We ran DFT (r2SCAN) on Zr6C2N (space group #136) and found that its computed VBM–CBM gap is 0.0 eV.

We ran hybrid DFT (HSE06) on Bi2Te2O5(TeO3)2 (space group #14) and found that its computed minimum direct band gap is 4.20 eV, its computed band gap including spin-orbit coupling is 3.74 eV, its volumetric mass density is 6.76 g/cm3 and its signed distance to the hull of all other phases (positive above) is -4 meV per atom. When Bi2Te2O5(TeO3)2 (chekhovichite, P21) is measured, the density is 6.88 g/cm³ (measured specific gravity).

We ran r²SCAN+rVV10 on SrTeO4 (strontium tellurate) (space group #14) and found that its volumetric mass density is 5.14 g/cm3 and its E_coh is 4.66 eV per atom.

When Hf2BN (space group #63) is calculated with Ziman's formula (on r²SCAN's electron-phonon coupling, with PBEsol's spin-orbit correction), the temperature coefficient of the phonon-limited resistivity at 300 K (r2SCAN, with any spin-orbit correction) is 0.419 % per K.

We ran DFT (r2SCAN) on SrPd3P2 (space group #12) and found that its volumetric mass density is 7.44 g/cm3, its signed distance to the hull of all other phases (positive above) is 32 meV per atom, its E_coh is 4.30 eV per atom and its DOS at EF is 0.43 per eV per atom.

When HoCrO4 (space group I41/amd) is calculated with HSE06 with independent particles, at long wavelengths, the Δn(ω→0) (IPA on HSE06 bands) is 0.188 and the static refractive index (HSE06, independent-particle approximation) is 2.09.

When the (11-20) surface of Sr3Au2 (space group R-3) is calculated with DFT (r2SCAN), the work function Φ is 2.6 eV.

When ilmenite-type zinc metastannate is calculated with hybrid DFT (HSE06), the κ_lat (a axis, 300 K, HSE06 BTE) is 7.25 W/m-K, the bb component of the lattice thermal conductivity tensor at 300 K (BTE with HSE06 force constants) is 7.25 W/m-K, the BTE-predicted c-direction phonon thermal conductivity κph at 300 K in HSE06 is 5.05 W/m-K, the κ-weighted median phonon MFP (HSE06, BTE, 300 K) is 38.3 nm, the average isotopically pure lattice thermal conductivity at 300 K (BTE, HSE06) is 6.59 W/m-K and the four-phonon contribution to the total scattering rate of heat-carrying phonons at 300 K (HSE06) is 12.7 %.

When FeNb3S6 (space group #182) is calculated with DFT (r2SCAN), the shear modulus μ is 58 GPa and the modulus of elasticity is 142 GPa.

We ran HSE06, with r²SCAN's spin-orbit correction on calcite-type indium borate and found that its computed energy gap of the photodiode's absorbing layer is 4.71 eV.

We ran DFT (r2SCAN) on Ca2Sn3O8 (space group #12) and found that its cell volume per atom is 14 Å³/atom.

When VFe3Si2 (space group #12) is calculated with DFT (r2SCAN), the shear modulus μ is 148 GPa and the modulus of elasticity is 367 GPa.

We ran DFT (r2SCAN) on the (111) face of KPt2 (space group #227) and found that its γ_surf is 0.9 J/m².

When Pr2Cd5 (space group Ibam) is calculated with DFT (r2SCAN), the bulk modulus is 57 GPa.

When TiMnGa2 (space group #123) is calculated with DFT (r2SCAN), the net spin moment is 0.8 μ_B/atom.

We ran DFT (r2SCAN) on the (411) surface of Ba8La (space group I4/mmm) and found that its work function Φ is 2.4 eV.

When AgPbSbS3 (space group #14) (gap: HSE06, wavelength: 589, thickness: 500) is calculated with r²SCAN+rVV10 with independent particles and HSE06's gap, where absorption reaches 1 per μm (remark: 0.30 eV above the gap), the photon energy at α = 1 × 10⁴ cm⁻¹ is 2.10 eV.

We ran r²SCAN+rVV10 on ZnTe (zinc telluride) (space group #216) and found that its shear modulus μ is 25 GPa and its modulus of elasticity is 65 GPa. Experiment gives it a shear modulus of 23.4 GPa and a Young's modulus of 61.1 GPa.

We ran Boltzmann equation in PET-OMAD, on a structure that the potential relaxed and DFT didn't on ilmenite-type magnesium metastannate (temperature: 300) and found that its fractional contribution of the wave-like channel to κph at T = 300 K from the BTE using a machine-learning potential (MLP) is 2.50 %, its four-phonon scattering fraction for heat-carrying phonons at 300 K (BTE, MLIP) is 3.8 %, its Λ50 at 300 K (phonon BTE, MLIP) is 66.7 nm, its BTE-calculated a-axis lattice thermal conductivity κL at T = 300 K using a machine learning potential (MLP) is 12.10 W/m-K, its BTE-calculated LTC along the b axis at 300 K using a machine-learning force field (MLFF) is 12.10 W/m-K and its lattice contribution to the c-axis thermal conductivity at 300 K from Boltzmann transport theory with a machine learning potential (MLP) is 11.70 W/m-K. In the lab, MgSnO3 (phase not stated) shows a thermal conductivity of 0.0761 W/(cm K) (317.3 K, bulk density 5.18 g/cm3, water absorption 0.26%).

When SrZnOSe (space group #186) is calculated with r²SCAN+rVV10, the bulk modulus is 66 GPa.

We ran derived from AMSET without the carriers' screening of phonons (r²SCAN's bands fitted to HSE06's, with spin-orbit coupling), and from the phonons' Boltzmann equation (r²SCAN) on Cu2CdSiTe2Se2 (space group #5) (temperature: 300, bands: hse06, carriers: holes, doping: 19) and found that its figure of merit zT at 300 K and optimal hole doping, with κl from first principles is 0.057.

When Na2CdIn (space group Pmma) is calculated with DFT (r2SCAN), the cell volume per atom is 24 Å³/atom.

When TlIn4 (space group #87) (start: r²SCAN) is calculated with G0W0@r²SCAN, the G0W0 electron lifetime at 2 eV is 10.8 fs, the λ_IMFP of electrons at an energy of 2 eV (G0W0) is 16.9 nm, the hot-hole lifetime at 2 eV (G0W0) is 9.3 fs, the hole λ_inel (2 eV, G₀W₀) is 11.1 nm and the λ_IMFP of electrons at an energy of 5 eV (G0W0) is 3.3 nm.

When orthorhombic ZnSiN2 (space group Pna21) (temperature: 300, grain: 20, mass of: Si, mass: 65.4) is calculated with Boltzmann equation in r²SCAN, with Si's mass set to 65.4, the off-diagonal share of the phonon thermal conductivity at 300 K from r2SCAN Boltzmann transport with one atomic species assigned a different mass is 0.35 %, the four-phonon scattering fraction for heat-carrying modes at 300 K from the Boltzmann transport equation with r2SCAN and an altered atomic mass for one element is 3.0 %, the κ-weighted median phonon MFP at 300 K with mass substitution on one element (Boltzmann transport, r2SCAN meta-GGA) is 496.7 nm, the κph,a (300 K, r2SCAN BTE, modified mass for one atomic species) is 50.51 W/m-K, the b-direction κph at 300 K from the Peierls–Boltzmann equation at the r²SCAN level, with one element assigned a different atomic mass is 55.22 W/m-K and the r²SCAN Boltzmann transport lattice thermal conductivity κ_lat along c at 300 K with an artificial mass for one element is 61.51 W/m-K.

When MnFeGa2 (space group #123) is calculated with r²SCAN+rVV10, the ratio of the two largest principal plasma energies (smaller/larger) is 0.92, the solar absorptance of a flat surface is 48 %, the daylight transmittance at a film thickness of 10 nm is 25 %, the LSPR quality factor −ε′/ε″ (λ = 633 nm) is 0.00, the reflectance at 633 nm is 47 % and the difference in %R between polarizations (λ = 633 nm) is 5 points.

We ran DFT (r2SCAN) on BaAu4Al4 (space group #87) and found that its net spin moment is 0.0 μ_B/atom.

When Sr3Ge2P4 (space group #14) is calculated with r²SCAN, of the electrons alone, at long wavelengths, the double refraction is 0.251 and the index of refraction is 2.957.

We ran DFT (r2SCAN) on high-temperature clinoenstatite (magnesium metasilicate) (space group #15) and found that its cell volume per atom is 11 Å³/atom. Measurements on MgSiO3 (Pbca) find a volume of 10.41 Å³/atom (diffraction).

We ran DFT (r2SCAN) on chalcopyrite copper indium telluride and found that its fraction of the positive contribution to thermal expansion canceled by modes with negative Grüneisen parameters at 300 K (r2SCAN) is 13 %, its r2SCAN full-QHA average linear CTE at 300 K is 10.6 10⁻⁶/K and its adiabatic temperature rise per unit pressure at 300 K from r2SCAN is 6.74 K/GPa. In experiments on it, the linear thermal expansion coefficient is 7.1 10⁻⁶/K (chalcopyrite, 300 K).

When YGa2 (space group #191) is calculated with DFT (r2SCAN), the highest zone-centre vibrational wavenumber excluding the longitudinal-optical (LO) shift is 274 cm-1, the lowest optical phonon frequency is 51 cm-1 and the vibrational frequency of yttrium moving in phase with its own copies is 116.9 cm-1.

We ran DFT (r2SCAN) on SrAg3O4 (space group #223) and found that its formation enthalpy is -1.0 eV per atom.

When Na2VS2F (space group #164) is calculated with r²SCAN+rVV10, the formation enthalpy is -1.9 eV per atom.